Calculated properties

Experiment gives unstrained SrLi2GeS4 (tetragonal, I-42m) a band gap of 3.75 eV. Within DFT-PBEsol, SrLi₂GeS₄ (I-42m) (ε_biaxial = +0.8%, strain plane (001)) is found to have a calculated widest gap near the Fermi level of 1.935 eV and a calculated gap between filled and empty levels of 1.935 eV.

Experimentally, TlI (Cmcm) has a band gap of 2.8 eV. Within TPSS, thallium(I) iodide (TlI) (Fm-3m) is found to have a calculated widest gap near the Fermi level of 2.381 eV and a calculated gap between filled and empty levels of 2.381 eV.

Neutral Va_Ga in a sheet of gallium telluride (GaTe) (+2.4% in-plane biaxial strain, 36-atom supercell) was studied in DFT-HSE06, where its calculated widest gap near the Fermi level equals 0.977 eV, its calculated gap between filled and empty levels equals 0.080 eV, its net spin moment of the cell equals 1 μB and its largest spin moment on one atom equals 0.171 μB.

Experiment gives Ga5P4As (alloy, F-43m) a band gap of 2.2 eV (300 K). Ga₅P₄As (I-4) was studied in HSE06@PBE, where its calculated widest gap near the Fermi level equals 2.095 eV and its calculated gap between filled and empty levels equals 2.095 eV.

Br_S (site 1 of 3) in a sheet of Mo₃SeS₅ (dopant: Br, 5%) was studied in DFT-PBE, where its calculated widest gap near the Fermi level equals 1.536 eV and its calculated gap between filled and empty levels equals 0.000 eV.

hexagonal cesium nickel fluoride was studied in DFT-PBEsol (remark: doubtful), where its calculated widest gap near the Fermi level equals 1.106 eV and its calculated gap between filled and empty levels equals 1.106 eV.

Within DFT-r2SCAN, ZnCaO₂ (P3m1) is found to have a calculated widest gap near the Fermi level of 1.804 eV and a calculated gap between filled and empty levels of 1.804 eV.

In experiments on undoped AlSb (sphalerite, F-43m), the band gap is 1.58 eV (300 K, indirect). Within DFT-PBEsol, Pb_Al in aluminum antimonide (AlSb) (Cmc2₁) (1-in-16 doping, with +0.5% equibiaxial strain parallel to (11-20)) is found to have a calculated widest gap near the Fermi level of 0.394 eV and a calculated gap between filled and empty levels of 0.000 eV.

Experimentally, AlN (P63mc) has a band gap of 6.2 eV (wurtzite, 298 K). 2H-aluminum nitride was studied in revPBE, where its calculated widest gap near the Fermi level equals 4.209 eV and its calculated gap between filled and empty levels equals 4.209 eV.

Ge_Al in NbAlMg₂O₆ (R3) (1 out of 4) was studied in DFT-PBE, where its calculated widest gap near the Fermi level equals 3.473 eV and its calculated gap between filled and empty levels equals 0.225 eV.

Within DFT-HSE06, germanium nitride (Ge₃N₄) (I-43d) is found to have a calculated widest gap near the Fermi level of 3.273 eV and a calculated gap between filled and empty levels of 3.273 eV.

Within DFT-r2SCAN, N substituting for P (site 4 of 4) in Ga3AlP4 (P1) (1 in 16) is found to have a calculated widest gap near the Fermi level of 1.587 eV and a calculated gap between filled and empty levels of 1.587 eV.

Al₃LuO₆ (R3) was studied in HSE06@PBE, where its calculated widest gap near the Fermi level equals 7.050 eV and its calculated gap between filled and empty levels equals 7.050 eV.

Zn_Ag in AgCu₃I₄ (P-43m) (1 out of 4) was studied in DFT-PBEsol, where its calculated widest gap near the Fermi level equals 0.772 eV and its calculated gap between filled and empty levels equals 0.000 eV.

In the lab, WSSe (P3m1) shows an optical gap of 1.89 eV (film, 1 layer, 4 K, reflectance contrast and photoluminescence). Within DFT (LDA), neutral Se_S in WSSe (P-6m2) (periodic cell with 24 atoms) is found to have a calculated widest gap near the Fermi level of 0.775 eV and a calculated gap between filled and empty levels of 0.775 eV.

In the lab, undoped SiO2 (amorphous) shows a band gap of 8.9 eV (approximate). S_O (site 2 of 2) in silica (SiO₂) (P6₃22) (1 out of 24) was studied in HSE03, where its calculated widest gap near the Fermi level equals 5.364 eV and its calculated gap between filled and empty levels equals 5.364 eV.

Measurements on GaP (wurtzite, P63mc) find a band gap of 2.13 eV (nanostructure, 4 K). wurtzite gallium phosphide was studied in DFT-PBE, where its calculated widest gap near the Fermi level equals 1.434 eV and its calculated gap between filled and empty levels equals 1.434 eV.

Measurements on ZrSiO4 (I41/amd) find a band gap of 7.1 eV (estimate from synchrotron-excited luminescence spectra). reidite (zirconium silicate) was studied in PBEsol+U, where its calculated widest gap near the Fermi level equals 4.257 eV and its calculated gap between filled and empty levels equals 4.257 eV.

AlGaSb₂ (Pm) was studied in DFT (LDA), where its calculated widest gap near the Fermi level equals 0.331 eV and its calculated gap between filled and empty levels equals 0.331 eV.

Neutral Va_S in defect chalcopyrite zinc thiogallate (I-4) (periodic cell with 35 atoms) was studied in HSE06@PBE, where its calculated widest gap near the Fermi level equals 3.173 eV and its calculated gap between filled and empty levels equals 3.173 eV.

YAgCs₂Br₆ (Fm-3m) was studied in PBE0, where its calculated widest gap near the Fermi level equals 5.410 eV and its calculated gap between filled and empty levels equals 5.410 eV.

Within rev-vdW-DF2, GaIn₂P₃ (P3m1) is found to have a calculated widest gap near the Fermi level of 0.517 eV and a calculated gap between filled and empty levels of 0.517 eV.

Neutral Ga_In (site 2 of 3) in AlGa₂In₃N₆ (Cm) (periodic cell with 36 atoms) was studied in HSE06@PBE, where its calculated widest gap near the Fermi level equals 1.789 eV and its calculated gap between filled and empty levels equals 1.789 eV.

Ta_Hf (site 1 of 2) in ZrHf₃O₈ (P-4m2) (dopant: Ta, 16.7%) was studied in DFT-PBEsol, where its calculated widest gap near the Fermi level equals 3.805 eV and its calculated gap between filled and empty levels equals 0.000 eV.